Simulation summary

pyrochlore indium disilicate, W dopant on an In site (W_In), 1 out of 8 / HSE06 (remark: doubtful: the moment doesn't fit the electron count, so bands are partly filled on this k-mesh) / theoretical widest gap near the Fermi level: 1.966 eV / theoretical gap between filled and empty levels: 0.000 eV / net spin moment of the cell: 1.25 μB / largest spin moment on one atom: 0.738 μB
MgTl2SiTe4 (space group I-42m), neutral vacancy on the Te sublattice (V_Te), supercell of 32 atoms / GW (G0W0@r2SCAN) / theoretical widest gap near the Fermi level: 1.129 eV / theoretical gap between filled and empty levels: 1.129 eV
CsCaInBr6 (space group P312), Rb dopant on a Cs site (Rb_Cs), 1 out of 6 / HSE06 / theoretical widest gap near the Fermi level: 4.090 eV / theoretical gap between filled and empty levels: 4.090 eV
CdZn2STe2 (space group I-4m2), neutral antisite Cd on the Zn sublattice (Cd_Zn), supercell of 30 atoms / HSE06 / theoretical widest gap near the Fermi level: 1.683 eV / theoretical gap between filled and empty levels: 1.683 eV
K2CuP (space group Cmcm), neutral antisite Cu on the P sublattice (Cu_P), supercell of 32 atoms / r2SCAN / theoretical widest gap near the Fermi level: 0.427 eV / theoretical gap between filled and empty levels: 0.179 eV
RbTlS (space group P3m1), Te dopant on a S site (Te_S), 1 out of 9 / HSE06 / theoretical widest gap near the Fermi level: 2.185 eV / theoretical gap between filled and empty levels: 2.185 eV
FrRbSb3 (space group Fmmm), neutral antisite Rb on the Fr sublattice (Rb_Fr), supercell of 30 atoms / HSE06 / theoretical widest gap near the Fermi level: 0.551 eV / theoretical gap between filled and empty levels: 0.551 eV
Mg3WN4 (space group Pmn21) / r2SCAN / theoretical widest gap near the Fermi level: 4.121 eV / theoretical gap between filled and empty levels: 4.121 eV
CsRbPdSe2 (space group Imm2), neutral interstitial O (O_i), supercell of 35 atoms / r2SCAN / theoretical widest gap near the Fermi level: 1.156 eV / theoretical gap between filled and empty levels: 1.156 eV
hexagonal gallium(II) telluride (space group P63/mmc), Ni dopant on a Ga site (Ni_Ga), 1 out of 16 / HSE06+D3(BJ) / theoretical widest gap near the Fermi level: 0.355 eV / theoretical gap between filled and empty levels: 0.000 eV; vs experimental value: GaTe (P63/mmc): smallest direct gap 1.45 eV (film, optical transmission)
SnPtS2Se2, atomically thin sheet / r2SCAN / theoretical widest gap near the Fermi level: 1.122 eV / theoretical gap between filled and empty levels: 1.122 eV
MgPb2S2Se (space group P3m1), neutral S vacancy (next to 3 Mg and 3 Pb), 24-atom cell / BLYP / theoretical widest gap near the Fermi level: 0.370 eV / theoretical gap between filled and empty levels: 0.370 eV
magnesium cyanamide (space group R-3m), Ni dopant on a Mg site (Ni_Mg), 1 out of 16 / r2SCAN / theoretical widest gap near the Fermi level: 2.574 eV / theoretical gap between filled and empty levels: 2.574 eV
Tl6SBr4 (space group P4/mnc), Pb dopant on a Tl site (Pb_Tl) (site 1 of 2), 1 out of 24 / HSE06 / theoretical widest gap near the Fermi level: 2.127 eV / largest spin moment on one atom: 0.070 μB
Mo3InS3 (space group P63/m), neutral vacancy on the S sublattice (V_S), supercell of 28 atoms / PBE0-1/3 (remark: doubtful: the k-mesh, or the interpolation on it, may be too coarse) / theoretical widest gap near the Fermi level: 1.163 eV / theoretical gap between filled and empty levels: 1.163 eV
pyrite-type GeN2, P dopant on a N site (P_N), 1 out of 16 / r2SCAN / theoretical widest gap near the Fermi level: 1.984 eV / theoretical gap between filled and empty levels: 1.984 eV
strontium selenite (space group Pnma), Sb dopant on a Se site (Sb_Se), 25% Sb doping / sX-LDA (remark: doubtful: the k-mesh, or the interpolation on it, may be too coarse) / theoretical widest gap near the Fermi level: 1.073 eV / net spin moment of the cell: 0.333 μB / largest spin moment on one atom: 0.221 μB
α-silver gallium oxide, Fe dopant on a Ga site (Fe_Ga), 1 out of 13 / GW (G0W0@r2SCAN) / theoretical widest gap near the Fermi level: 2.033 eV / theoretical gap between filled and empty levels: 2.033 eV; vs experimental value: undoped AgGaO2 (R-3m): optical gap 2.38 eV (optical onset)
Mg2C3 (space group Pnnm), Ni substituting for C (2-fold site), 1 in 24 / N12 / theoretical widest gap near the Fermi level: 1.111 eV / theoretical gap between filled and empty levels: 0.180 eV
Bi2GeO5 (space group Cm), N substituting for O (site 3 of 4), 1 in 20 / r2SCAN / theoretical widest gap near the Fermi level: 1.641 eV / theoretical gap between filled and empty levels: 0.063 eV; vs experimental value: Bi2GeO5 (orthorhombic, Cmc21): optical gap 3.35 eV (powder, nanostructure, from absorption edge near 370 nm, nanosheet microflowers, UV-vis diffuse reflectance)
Sb2VO5 (space group P-1), Bi substituting for Sb, 1 in 8 / RS-DDH (remark: doubtful) / theoretical widest gap near the Fermi level: 3.150 eV
silicon dioxide (space group Ibam), Ga dopant on a Si site (Ga_Si) (site 1 of 2), 1 out of 18 / HSE06 / theoretical widest gap near the Fermi level: 6.554 eV / theoretical gap between filled and empty levels: 0.382 eV / net spin moment of the cell: 1 μB / largest spin moment on one atom: 0.179 μB; vs experimental value: undoped SiO2 (quartz, P3121): band gap 9.0 eV (approximate)
Mg2CuInSe4 (space group Cm) / HSE06 / theoretical widest gap near the Fermi level: 1.014 eV / theoretical gap between filled and empty levels: 1.014 eV
KGaPH (space group P3m1), As dopant on a P site (As_P), 16.7% As doping / HISS (remark: doubtful: differences from other cells or methods may come from unequal k-meshes, smearings or other settings) / theoretical widest gap near the Fermi level: 2.993 eV / theoretical gap between filled and empty levels: 2.993 eV